First-principles data

PBE+D3(BJ) predicts that the point defect Cl_S (site 5 of 6) in SnNbHfS6 (space group P3m1) (sublattice concentration 1/24) (remark: doubtful: the average over energy may be far from the value at the Fermi level itself, and can even change the other way) has a density of states within about 0.4 eV of the Fermi level of 0.228 states/eV per atom.

SevenNet-0 (machine-learned potential) predicts that TaSi2 (space group I4/mmm) has a volume of 15 Å³ per atom. Measurements on TaSi2 (P6422) find a volume of 14.47 Å³/atom (diffraction).

HSE06 predicts that rocksalt SnSe (space group Fm-3m) has a theoretical widest gap near the Fermi level of 0.334 eV and a theoretical gap between filled and empty levels of 0.334 eV. Measurements on SnSe (phase not stated) find a band gap of 0.9 eV (indirect, bulk).

r2SCAN+D3(BJ) gives the point defect V_Sn⁰ in ordered Sn0.5Ge0.5SSe (space group C2/m) (pure-element reservoirs, 36-atom supercell) (remark: doubtful: the cell, or its vacuum, may be too small for this result) a formation energy of 3.8 eV.

PBE predicts that a neutral Sn-on-Pb antisite in PbSnTe2 (space group P-1) (32-atom cell) has a mean outward shift of the defect site's first shell of neighbours of -0.049 Å and a largest shift of a host atom of 0.070 Å.

optB88-vdW predicts that the B2 RhFe(110) surface (space group Pm-3m) (12.8 Å slab) has a net magnetic moment of 2.1 μB per atom.

revPBE predicts that the point defect La_Ba (13-fold site) in Ba5Si3 (space group P4/ncc) (sublattice concentration 1/20) has a density of states within about 0.4 eV of the Fermi level of 0.614 states/eV per atom.

MACE-MPA-0+D3(BJ) (machine-learned potential) gives a sheet of PAsO4 (space group Pnma) (2 layers) a cleavage energy of 0.8 J/m².

PBEsol gives the ordered Cd0.4Zn0.6S(11-20) surface (space group R3m) (7.8 Å slab) a surface energy of 0.4 J/m².

PBE gives the (001) surface of GeSiO4 (space group P21) (21.4 Å film) an electron affinity of 5.5 eV.

rVV10 predicts that the point defect V_In⁰ in InAs (space group P3m1) (36-atom simulation cell, +2% equibiaxial strain parallel to (0001)) has a theoretical gap between filled and empty levels of 0.000 eV.

PET-OMAD-S+D3(BJ) (machine-learned potential) predicts that a neutral Cd-on-Mg antisite in MgCd2ZnTe4 (space group P1) (32-atom cell, from the pure elements) has a formation energy of 0.9 eV.